Calculated properties

| crystal | symmetry | system | observed | theory | remark | result |
|---|---|---|---|---|---|---|
| TiSiC2 | P3m1, no. 156 | ε_biax = +0.8% in the (0001) plane | - | DFT (PBEsol) | - | perpendicular strain ε_⊥ along the (0001) normal -0.661 % |
| w-BN | P63mc, no. 186 | - | formation enthalpy = -263.2 kJ/mol (powder, 298.15 K, fluorine bomb calorimetry) | DFT-LDA | - | formation energy per atom -1.55 eV atom⁻¹ |
| W2GeSi3 | I41md, no. 109 | under uniaxial strain of -1% in the [001] direction | - | r2SCAN+rVV10 | - | calculated electronic band gap 0.00 eV |
| SnGeSi14 | P-42m | +1.6% biaxial strain in the (001) plane | - | HSE06@PBE | - | calculated direct band gap 0.763 eV |
| α-Cs3Sb2Cl9 | P-3m1, no. 164 | - | optical gap = 2.86 eV (295 K, UV-vis absorption) | DFT (PBE) | - | calculated electronic band gap 2.40 eV |
| Hf3Ni | P63/mmc | at 5 GPa | - | PW91 | - | DOS near E_F (about ±0.2 eV) 1.059 states/eV per atom |
| La2WTe6 | R-3, no. 148 | pressurized to 1.5 GPa | - | DFT (PBE) | - | unit-cell edge length a 7.819 Å; c lattice constant 15.47 Å; volumetric mass density 7.465 g/cc; average nearest-neighbor distance ⟨d_NN⟩ 2.839 Å |
| Ga2NI | P-6m2 | - | - | SCAN | doubtful: it includes the strain energy of another functional's geometry | formation energy per atom 0.05 eV atom⁻¹ |
| TiNbS4 | P-4m2 | - | - | MACE-MPA-0 (machine-learned potential) | - | bulk modulus B_0 105 GPa |
| CoPtNi6 | P4/mmm | - | - | DFT (PBE) | - | average volume per atom 11.6 Å3/atom |
| BaSrTi2O6 | Pm | +1.5% uniaxial strain along [100] | - | rigid-ion Morse (force field) | doubtful | average volume per atom 12.5 Å3/atom |
| Cs2RbInF6 | Fm-3m, no. 225 | uniaxially strained by -4.5% along [111], zero transverse strain | - | DFT (PBEsol) | - | strain energy per atom 6.300 meV/atom; uniaxial stress σ (positive in tension) -2.281 GPa |
| Al2InGa3As6 | P31m | +1.6% biaxial strain in the (0001) plane | - | MACE-MPA-0 (machine-learned potential) | - | frequency of the lowest Γ-point optical mode (negative values denote imaginary frequencies) 57.85 cm^-1 |
| MoHfS4 | Cmmm, no. 65 | - | - | PET-OMAD-S (machine-learned potential) | - | formation energy per atom -0.94 eV atom⁻¹ |
| CuAu-ordered AgInSe2 | P-4m2, no. 115 | - | AgInSe2 (chalcopyrite, I-42d): bulk modulus = 42 GPa | DFT (PBEsol) | - | bulk modulus B_0 55 GPa |
| Cs2SnI6 | Fm-3m, no. 225 | ε_biax = -0.75% in the (001) plane | - | DFT (PBEsol) | - | volumetric mass density 4.965 g/cc; average nearest-neighbor distance ⟨d_NN⟩ 3.133 Å; shortest I nearest-neighbour distance 2.869 Å; maximum first-shell I–neighbour separation r_max 2.874 Å; perpendicular strain ε_⊥ along the (001) normal 1.032 % |